First-principles data

* Rh6Sn5Bi (P3): r2SCAN average volume per atom 17.6 A^3/atom
* Ca4TlPb3 (I4/mmm): r2SCAN average volume per atom 29.2 A^3/atom
* TaRu2H (Immm): rev-vdW-DF2 average volume per atom 11.8 A^3/atom
* Sc2CuN (R-3m): r2SCAN average volume per atom 14.8 A^3/atom
* NaAg7Ta8O24 (R3): r2SCAN average volume per atom 12.1 A^3/atom
* ordered Hg0.5Cd0.25Zn0.25Se (P-42m): r2SCAN average volume per atom 27.5 A^3/atom
* SnGeO4 (I41md): r2SCAN average volume per atom 10.7 A^3/atom
* La2O2Te (I4/mmm): r2SCAN+rVV10 average volume per atom 22.1 A^3/atom [experiment: volume = 22.13 Å³/atom (diffraction)]